Compound; Symmetry; System; Method; Remark; Result; expt.
Cd4SSeTe2; No. 156; -; LDA; doubtful: it includes the strain energy of another functional's geometry; heat of formation -0.43 eV/atom; -
VS2 (vanadium(IV) sulfide); -; 2D form, uniaxial strain εxx = +0.75%, x ∥ shortest lattice vector; LDA; -; magnetization M 0.05 μB per atom; -
O8Si3Sn; No. 5; -; PBEsol; -; lowest optical phonon frequency at Γ (imaginary shown as negative) 62.48 cm^-1; -
CHfNbSn; No. 160; external pressure of 1 GPa; PBEsol; -; computed band-gap energy 0.00 eV; -
O9Pb3SnTi2; No. 8; uniaxially strained by -2% along [001]; PBE; -; "maximum first-shell bond length around titanium 1.744 Å; average Poisson strain 0.246 %"; -
CdMgO3Zn; No. 8; external pressure of 12 GPa; LDA; -; computed band-gap energy 0.84 eV; -
AlGa2InO6; No. 8; +1.6% biaxial strain in (001), no Poisson relaxation; PBE; -; CBM effective mass 0.25 m_e; -
AsCoIrP; No. 25; -; r2SCAN; -; computed band-gap energy 0.00 eV; -
Ge7Ni7PtSi; No. 8; biaxial ε∥ = -0.8%, (001) plane; r2SCAN; -; "DOS within ~0.4 eV of EF 0.286 states/eV per atom; strain energy per atom 1.015 meV/atom; average in-plane stress (σxx + σyy)/2 (tensile > 0) -1.624 GPa"; -
Hf2Ni2Sn; No. 127; -; PBE; -; "unit-cell edge length a 7.075 Å; c 3.396 Å; crystallographic density Dx 11.59 g cm⁻³; mean nearest-neighbour distance 2.640 Å; shortest center-to-vertex distance in the Ni coordination polyhedron 2.516 Å; maximum first-shell bond length around nickel 2.794 Å"; -
PbGe9; Imm2; -; PBE; -; average volume per atom 25.6 Å³/atom; -
Al4GaN6Y; No. 156; -; LDA; doubtful: the cell is unstable against strain in DFT; "single-crystal elastic constant C11 321.8 GPa; single-crystal elastic constant C12 115.8 GPa; single-crystal elastic constant C13 106.0 GPa; single-crystal elastic constant C33 348.4 GPa; single-crystal elastic constant C44 -100.8 GPa"; -
NaAlTe2; Amm2; -; LDA; -; "DOS within ~0.2 eV of EF 0.384 states/eV per atom; avg. Fermi velocity vF 6.364 10⁵ m/s"; -
GeSi2; C2/m; -1.5% uniaxial strain along [100]; GFN1-xTB (tight binding); -; "strain energy per atom 1.663 meV/atom; axial stress under uniaxial loading (tensile positive) -1.554 GPa"; -
AlN4Sc3; No. 12; -; r2SCAN; without LO-TO splitting; highest optical phonon frequency at Γ 683 cm^-1; -
hexagonal diamond elemental silicon; -; -; GFN1-xTB (tight binding); without LO-TO splitting; highest optical phonon frequency at Γ 439 cm^-1; highest zone-centre phonon 516 cm⁻¹ (4-layer polytype, powder, Raman at room temperature)